{"compound": "PdSi15B8P8", "space_group": "C2", "system": "(22-3) surface", "method": "r2SCAN meta-GGA", "surface energy [J/m²]": 1.49}
{"compound": "Nd2Ti2O7", "space_group": "Fd-3m", "method": "HSE06 hybrid DFT", "remark": "4f levels left out", "calculated band gap [eV]": 4.47}
{"compound": "SbSiTe3", "space_group": "R-3", "method": "HSE06 hybrid DFT", "calculated band gap [eV]": 1.06, "expt.": "band gap = 0.6 eV (powder, optical absorption edge)"}
{"compound": "MgO4Te", "space_group": "No. 13", "method": "HSE06 hybrid DFT", "calculated least direct gap [eV]": 3.91, "calculated band gap with spin-orbit coupling [eV]": 3.80, "density [g/cm³]": 5.44, "energy above competing phases [meV/atom]": -50}